DFT results

[DFT (LDA)] CsCaH3 (space group Pm-3m), +1% biaxial strain in the (111) plane: volume = 18.1 Å³/atom
[DFT-HSE06] GeSi3C4 (space group P3m1): computed band gap = 2.89 eV
[DFT (LDA)] ZnFe2LiAs2 (space group No. 51): density of states within about 0.4 eV of the Fermi level = 0.586 states/eV per atom
[DFT-PBE] AlCoNb (space group No. 38): lattice constant a = 7.968 Å, lattice constant b = 5.033 Å, lattice constant c = 8.473 Å
[DFT-PBE] Ga2O3 (space group R3m) (remark: without LO-TO splitting): highest zone-center phonon frequency = 661 cm-1; vs expt.: Ga2O3 (beta (monoclinic), C2/m): highest zone-centre phonon = 766.2 cm⁻¹ (single crystal, Raman spectroscopy)
[SCAN] Ga2NbTi (space group No. 47), -2.25% biaxial strain in the (001) plane: density of states within about 0.2 eV of the Fermi level = 0.406 states/eV per atom, mean Fermi velocity = 5.487 10⁵ m/s, energy relative to the unstrained cell = 15.61 meV/atom, mean in-plane stress, positive in tension = -7.190 GPa
[DFT-PBE] Al2CuCo2 (space group No. 166), -2.4% biaxial strain in the (0001) plane (remark: doubtful): net magnetic moment = 0.49 μB/atom
[DFT-PBE] WMoS4, sheet, +1.5% biaxial strain in its plane: mean distance to the nearest neighbour = 2.424 Å, height between the outermost atoms = 3.102 Å, shortest distance from W to its first shell of neighbours = 2.420 Å, longest distance from W to its first shell of neighbours = 2.428 Å